Simulation summary

PBE predicts that the (11$\bar{2}$0) surface of trigonal ordered Sc$_{0.5}$Al$_{0.5}$N (space group P3m1, trigonal) (8.3 Å thick layer) has a theoretical smallest valence-to-conduction band gap at the same k-point of 2.341 eV.
In experiments on bulk MgTe (β, wurtzite, P63mc), the band gap is 3.49 eV (direct). HSE06@PBE predicts that the (10$\bar{1}$0) surface of wurtzite magnesium telluride (7.9 Å thick layer) has a theoretical smallest valence-to-conduction band gap at the same k-point of 3.291 eV.
HSE06 gives the (11$\bar{2}$0) surface of trigonal As$_{2}$Ga$_{2}$InP (space group P3m1, trigonal) (4.0 Å thick layer) a theoretical smallest valence-to-conduction band gap at the same k-point of 2.546 eV.
When bulk CuI (F-43m) is measured, the band gap is 2.95 eV. r2SCAN+D3(BJ) predicts that a sheet of CuI (space group P3m1) (2 layers) has a theoretical smallest valence-to-conduction band gap at the same k-point of 2.387 eV.
When bulk NaSbTe2 (alloy, Fm-3m) is measured, the band gap is 0.47 eV. HSE06@PBE predicts that the (11$\bar{2}$0) surface of trigonal NaSbTe$_{2}$ (space group P3m1, trigonal) (7.8 Å thick layer) (remark: doubtful: the cells may differ in a second way, such as a distortion that only some of them made, so their differences needn't come from the stated change) has a theoretical smallest valence-to-conduction band gap at the same k-point of 1.498 eV.
HSE06@PBE predicts that the (001) surface of monoclinic ordered Ge$_{0.5}$Si$_{0.5}$O$_{2}$ (space group P2$_{1}$, monoclinic) (7.0 Å thick layer) has a theoretical smallest valence-to-conduction band gap at the same k-point of 4.661 eV.
LDA predicts that the (001) surface of monoclinic ordered Hf$_{0.5}$Zr$_{0.5}$O$_{2}$ (space group P2$_{1}$/c, monoclinic) (8.0 Å thick layer) has a theoretical smallest valence-to-conduction band gap at the same k-point of 3.313 eV.
PBE predicts that the (11$\bar{2}$0) surface of trigonal CGe$_{2}$Si (space group P3m1, trigonal) (7.2 Å thick layer) has a theoretical smallest valence-to-conduction band gap at the same k-point of 0.556 eV.